Simulation summary

compound  space group  case  theory  result  observed
tetragonal Ca$_2$Bi  I4/mmm, no. 139  -  DFT-PBEsol  cell parameter a 4.791 Å; lattice constant c 16.81 Å; ρ$_{calc}$ 4.977 g cm⁻³; mean nearest-neighbor separation 3.229 Å  a = 4.72, c = 16.54 Å (diffraction)
tetragonal GaAlN$_2$  P4/mmm, no. 123  -3% [001] uniaxial strain  HSE06@PBE  theoretical E$_g$ 2.5 eV  -
CsCl-type CaCd  -  -  PET-OMAD-S (machine-learned potential)  bulk modulus B 36 GPa  -
trigonal AgIn  P-3m1, no. 164  -  DFT-PBEsol  lowest zone-center optical phonon frequency (negative if imaginary) 36.69 cm^-1  -